Simulation summary

LDA run on orthorhombic K2Au2GeSe4 in Fddd, (010) surface plane, 7.0 Å slab finished: VBM depth below vacuum = 5.3 eV
PBE+D3(BJ) run on monoclinic AgAlCl4 (silver tetrachloroaluminate) in C2/m, isolated sheet, 2L finished: VBM depth below vacuum = 6.4 eV
r2SCAN+D3(BJ) run on beta-silicon nitride, (0001) surface plane, 5.9 Å slab finished: VBM depth below vacuum = 6.4 eV
RPBE run on titanium dioxide-B, (110) surface plane, 10.7 Å slab finished: VBM depth below vacuum = 7.1 eV; vs measured: TiO2 (P42/mnm): ionisation energy = 8.2 eV ((110) face)
PBEsol run on ordered SnMg0.75Cd0.25O2, isolated sheet (remark: doubtful) finished: VBM depth below vacuum = 5.4 eV
PBE run on Mg4TeSe3 in R3m, (11-20) surface, 8.7 Å film finished: VBM depth below vacuum = 5.8 eV
PBE run on trigonal indium aluminum antimonide (In2AlSb3) in P3m1, (11-20) surface plane, 4.5 Å slab finished: VBM depth below vacuum = 4.8 eV
AM05 run on monoclinic ZnSiPAs in Cc, (010) surface plane, 3.9 Å slab finished: VBM depth below vacuum = 5.5 eV
vdW-DF run on monoclinic ordered MoTe0.5S1.5 in Cm, isolated sheet, 1-layer-thick film (remark: doubtful) finished: VBM depth below vacuum = 5.1 eV
HSE06 run on zinc-blende BP in F-43m, (110) surface, 6.4 Å film finished: VBM depth below vacuum = 6.3 eV
HSE06 run on AlSb (aluminum antimonide), slab cut parallel to the (11-20) plane, ≈11-Å-thick layer finished: VBM depth below vacuum = 5.4 eV
r2SCAN run on monoclinic potassium antimonide (KSb2) in C2/m, (010) surface plane, 6.3 Å slab finished: VBM depth below vacuum = 2.4 eV
HSE06@PBE run on InTeI, isolated sheet finished: VBM depth below vacuum = 6.7 eV
PBE run on rhombohedral ordered PbS0.5Se0.5 in R-3m, (11-20) surface plane, 4.3 Å slab finished: VBM depth below vacuum = 4.8 eV
r2SCAN run on beta-germanium nitride in P63/m, (0001) surface plane, 6.2 Å slab finished: VBM depth below vacuum = 6.4 eV
revTPSS run on monoclinic KO3Cl in P21/m, (010) surface, 8.4 Å film finished: VBM depth below vacuum = 6.6 eV